Experimentally, InAs (F-43m) at ambient pressure has a volume of 27.79 Å³/atom (diffraction). We ran GGA-PBEsol on wurtzite InAs [P63mc] (at 3 GPa) and found that its mean atomic volume is 26.8 Å3/atom. When a 2D sheet of TaRhS4 is calculated with HSEsol, the theoretical direct gap Eg,dir is 0.987 eV. We ran rev-vdW-DF2 on tetragonal Nb5Si3 [#140] and found that its N(E) within ~0.4 eV of EF is 0.429 states/eV per atom. We ran MACE-MPA-0 (machine-learned potential) on orthorhombic ordered Cs0.5K0.5Fe2As2 [#65] and found that its K0 is 58 GPa. We ran GGA-PBE on trigonal ordered Ga0.5Al0.5N [#156] ((11-20) in-plane biaxial strain of +2%) and found that its E(ε) − E(0) is 10.24 meV/atom and its average of the two in-plane principal stresses (tension taken as positive) is 7.476 GPa. When monoclinic ordered Al0.5In0.5N [#8] is calculated with r²SCAN, the mean atomic volume is 12.8 Å3/atom. Measurements on TiS2 (C2/m) at ambient pressure find a volume of 39.12 Å³/atom (diffraction). We ran LDA on tetragonal TiS2 [#137] (at a pressure of 8 GPa) and found that its mean atomic volume is 16.1 Å3/atom. We ran r2SCAN+rVV10 on rhombohedral Mg2TiSiO6 [#146] and found that its theoretical direct gap Eg,dir is 3.925 eV.